Benchmark for Li2SrGeS4 (I-42m)

Lattice constant a
- calculated, PBEsol: 6.524 Å
- calculated, LDA: 6.453 Å
- calculated, HSE06: 6.542 Å
- experiment: 6.542 Å (tetragonal)

Volume
- calculated, r²SCAN: 21.05 Å³/atom
- calculated, rev-vdW-DF2: 20.82 Å³/atom
- calculated, OFR2: 20.43 Å³/atom
- calculated, LDA: 19.77 Å³/atom
- calculated, PBEsol: 20.39 Å³/atom
- calculated, PBE: 21.38 Å³/atom
- calculated, PBE+D3: 21.03 Å³/atom
- calculated, HSE06: 21.01 Å³/atom
- calculated, PET-OMAD-S (machine-learned potential): 20.38 Å³/atom
- calculated, HSE06+D3: 19.79 Å³/atom
- calculated, PET-MAD-S 1.6 (machine-learned potential): 21.03 Å³/atom
- calculated, PET-OMat-S (machine-learned potential): 21.41 Å³/atom
- calculated, r2SCAN+rVV10: 20.72 Å³/atom
- experiment: 20.73 Å³/atom (293 K, diffraction)

Density
- calculated, r²SCAN: 2.98 g/cm³
- calculated, PBE: 2.94 g/cm³
- calculated, PBEsol: 3.075 g/cm³
- calculated, rev-vdW-DF2: 3.02 g/cm³
- calculated, HSE06+D3: 3.17 g/cm³
- calculated, LDA: 3.186 g/cm³
- calculated, r2SCAN+rVV10: 3.03 g/cm³
- calculated, HSE06: 2.99 g/cm³
- experiment: 3.027 g/cm³ (tetragonal, calculated from X-ray cell)